Computed values

We ran HISS on La2PdCu3Al4 in C222 and found that its electronic DOS in a window of about ±0.4 eV centered on the Fermi energy is 0.524 states/eV per atom.
When a (010)-oriented surface of CuSbSe in Pnma (8.2 Å slab) is calculated with TASK, the E_vac − EF is 4.8 eV.
When a neutral rhodium-on-zinc antisite defect (Rh_Zn) in BaRh2Zn in R3m (simulation box of 32 atoms) is calculated with r²SCAN, the electronic DOS in a window of about ±0.4 eV centered on the Fermi energy is 0.826 states/eV per atom.
We ran PBEsol on a (101) film of Zr3Fe2Au (about 9 Å thick (on the ordered crystal's own axes), with Mn for the outermost Fe) and found that its ⟨dNN⟩ is 2.699 Å, its vertical distance between the top and bottom atoms is 8.128 Å and its distance from a substituent to the closest unsubstituted atom of the slab is 2.700 Å.
When a (010)-oriented surface of BaO3 in Aea2 (10.7 Å slab) is calculated with HSE06, the ⟨dNN⟩ is 1.734 Å, the height difference between the highest and lowest nuclei in the film is 8.788 Å and the shortest nearest-neighbor distance is 1.420 Å.
When Zr substituting for V (next to 3 F and 3 O) in V4O3F5 in Imm2 (1 in 12) is calculated with PBEsol, the substitution energy E_sub is -1.8 eV.
We ran HISS+SOC on a sheet of InGaSeTe in P63mc (3 layers) and found that its computed min. direct gap is 1.603 eV.
When vanadium(III) chloride in P-31m is calculated with r²SCAN, the maximum spin magnetic moment on a single atom is 1.815 Bohr magnetons.
When the (110) surface of Sc5Co4Cu in P4/mmm (6.5 Å film) is calculated with optB88-vdW, the electronic DOS in a window of about ±0.2 eV centered on the Fermi energy is 0.924 states/eV per atom.
Experimentally, SnGeS3 (P21/c) has a band gap of 2.23 eV. We ran HSE06@PBE on SnGeS3 in P21/c and found that its computed bandgap energy is 2.1 eV.
We ran SG4 on a (100)-oriented surface of ordered Mg0.4Cd0.6S0.6Se0.4 in Imm2 (6.2 Å slab) (remark: doubtful: it includes the strain energy of another functional's geometry) and found that its specific surface energy is 0.4 J/m^2.
When a (10-10)-oriented surface of LaScPd2Ga2 in P-3m1 (7.7 Å slab) is calculated with HSE03+SOC, the computed bandgap energy is 0.0 eV.